DFT results

According to DFT (r2SCAN), ZrMoCr (Imma) has a DOS(EF) of 0.55 per eV per atom. According to DFT (r2SCAN), AgAu4Bi (F-43m) has a mean net atomic charge of Ag from Bader analysis of 0.27 e, a mean net atomic charge of Au from Bader analysis of -0.23 e and a mean net atomic charge of Bi from Bader analysis of 0.64 e. At the DFT (r2SCAN) level, tetragonal SrMgGa3 (I-4m2, No. 119) shows a plasma frequency ωp of 4.54 eV, a vF,rms of 8.47 ×10⁵ m/s, a product of resistivity and mean free path of 20.9 ×10⁻¹⁶ Ω m², a smallest principal plasma frequency of 3.53 eV, an ωp,max of 4.97 eV and a resistivity scaling figure of merit ρλ for the best axis of 17.8 ×10⁻¹⁶ Ω m². At the r2SCAN+U shifted to the HSE06 gap level, K2NiF4-type Sr2VO4 shows a long-wavelength index of refraction of 2.07, a high-frequency dielectric constant of 4.27, a 589 nm refractive index of 2.13, a long-wavelength birefringence of 0.107, a birefringence at 589 nm of 0.119 and an E_onset (direct absorption, α = 1/μm) of 4.43 eV. In experiments on it, the electronic permittivity is 5.83 (polycrystal, 280 K, Lorentz fit to infrared reflectivity). According to DFT (r2SCAN), Ti4Mo3Ir (Pmmm) has a shear elastic modulus of 45.4 GPa, a tensile modulus of 127 GPa, a Poisson ratio (ν) of 0.39, a theoretical density of 9.06 g cm⁻³, a B of 198 GPa and a universal anisotropy of 0.60. At the DFT (r2SCAN) level, rhombohedral Ca3Pd8In (R3m, No. 160) shows a computed band gap of 0.00 eV. At the r2SCAN+rVV10 level, Pb6O4(BO3)(NO3) (Pmmn) shows a mean Bader atomic volume of lead of 24.7 Å³, a mean Bader atomic volume of boron of 1.8 Å³, a mean Bader atomic volume of nitrogen of 5.6 Å³ and a mean Bader atomic volume of oxygen of 14.7 Å³. At the hybrid DFT (HSE06) level, K2Y4Cu4Se9 (C2/m) shows a computed band gap of 1.58 eV. At the r2SCAN shifted to the HSE06 gap+SOC level, cubic Cs2BaPuO6 (Fm-3m, No. 225) shows a long-wavelength index of refraction of 2.00, a high-frequency dielectric constant of 4.02, a 589 nm refractive index of 2.12, an E_onset (direct absorption, α = 1/μm) of 2.60 eV, a computed absorption onset relative to the band gap of 0.55 eV and an E_onset (direct absorption, α = 10/μm) of 2.78 eV. At the r2SCAN+U level, Rb2Ni(SO4)2·6H2O Tutton salt shows a V/N of 10.8 Å^3/atom. As measured, it has a volume of 10.93 Å³/atom (293 K, diffraction). At the DFT (r2SCAN) level, cubic ZrCu (Pm-3m, No. 221) shows a logarithmic derivative of the magnetic moment with respect to volume of 0.56 and a B of 125 GPa. Measurements on ZrCu (amorphous) find a bulk modulus of 101.2 GPa. According to DFT (r2SCAN), triclinic K2GeO2 (P-1, No. 2) has a 3p orbital population per K atom (occupied states) of 5.9, an occupied K 3p band center relative to the valence band maximum of -14.07 eV, a 4s orbital population per Ge atom (occupied states) of 1.2, an occupied Ge 4s band center relative to the valence band maximum of -5.92 eV, a 4p orbital population per Ge atom (occupied states) of 1.5 and an occupied Ge 4p band center relative to the valence band maximum of -3.16 eV. At the DFT (r2SCAN) level, orthorhombic YIn2 (Cmmm, No. 65) shows a K0 of 60 GPa. According to r2SCAN+rVV10, Ba4Sb2N (I4/mmm) has an abs. cross section per particle volume (small sphere in water, 400–700 nm) of 11 μm²/μm³ and an abs. cross section per particle volume (small sphere in water, 700–1350 nm) of 7.5 μm²/μm³. At the DFT (r2SCAN) level, HfPd9Sb2 (P4/mmm) shows a product of resistivity and electron mean free path along the least favourable axis of 43.0 ×10⁻¹⁶ Ω m². According to DFT (r2SCAN), cubic MnNi4Au (F-43m, No. 216) has an unscreened Drude plasma energy of 4.82 eV, a plasmonic quality factor −ε1/ε2 at 633 nm of 0.41, a solar absorptance of an opaque sample of 35 %, a daylight transmittance of a 10 nm film of 25 % and an interband ε2 averaged over 800–2500 nm of 36. At the DFT (r2SCAN) level, orthorhombic SrPt2Al4 (Pnma, No. 62) shows a product of resistivity and electron mean free path along the least favourable axis of 63.5 ×10⁻¹⁶ Ω m². According to hybrid DFT (HSE06), monoclinic ordered LiInSe1.5S0.5 (C2, No. 5) has a computed minimum direct band gap of 2.71 eV and a computed electronic band gap Eg with SOC included of 2.64 eV. At the r2SCAN+rVV10 level, monoclinic C8H4Cu2IN5 (C2/c, No. 15) shows a mean net atomic charge of Cu from Bader analysis of 0.65 e, a mean net atomic charge of C from Bader analysis of 0.26 e, a mean net atomic charge of N from Bader analysis of -0.65 e, a mean net atomic charge of H from Bader analysis of 0.08 e and a mean net atomic charge of I from Bader analysis of -0.44 e. At the DFT (r2SCAN) level, cubic Ag2Ta2O7 (Fd-3m, No. 227) shows an abs. cross section per particle volume (small sphere in water, 400–700 nm) of 9.1 μm²/μm³ and an abs. cross section per particle volume (small sphere in water, 700–1350 nm) of 13 μm²/μm³. According to r2SCAN+rVV10, orthorhombic iridium tetrafluoride (Cmce, No. 64) has a mean net atomic charge of Ir from Bader analysis of 2.17 e and a mean net atomic charge of F from Bader analysis of -0.54 e. According to DFT (r2SCAN), tetragonal LaHfIr2Zn (I-4m2, No. 119) has a La 5d projected DOS at the Fermi level (states/eV per La atom) of 0.58, a La 4f projected DOS at the Fermi level (states/eV per La atom) of 0.074, a Hf 5d projected DOS at the Fermi level (states/eV per Hf atom) of 0.68, an Ir 5d projected DOS at the Fermi level (states/eV per Ir atom) of 0.25 and a Zn 3d projected DOS at the Fermi level (states/eV per Zn atom) of 0.012. At the DFT (r2SCAN) level, orthorhombic Ba2CaBiO5 (Cmc2_1, No. 36) shows a mean net atomic charge of Ba from Bader analysis of 1.53 e, a mean net atomic charge of Ca from Bader analysis of 1.56 e, a mean net atomic charge of Bi from Bader analysis of 2.05 e and a mean net atomic charge of O from Bader analysis of -1.33 e. At the DFT (r2SCAN) level, Mn2Ni3Zn (P4/mmm) shows an ε2^inter(3 eV) of 12 and an ε2^inter(5 eV) of 7.3.